1. TaNO in C2/m, -2.4% isotropic strain within the (001) plane: r2SCAN meta-GGA cell length a 12.75 angstrom, unit-cell edge length b 3.764 angstrom, c-axis length 6.808 angstrom, ρ 8.976 g/cm^3, mean nearest-neighbour distance 1.922 angstrom, shortest Ta–neighbor distance in the first coordination shell 1.887 angstrom; vs expt.: TaNO (C2/m): a = 12.931, b = 3.874, c = 6.698 Å (powder X-ray diffraction, on the paper's own axes)
2. PdNiGaAl in P4mm: r2SCAN meta-GGA cell length a 2.942 angstrom, c-axis length 6.040 angstrom, ρ 8.314 g/cm^3, mean nearest-neighbour distance 2.528 angstrom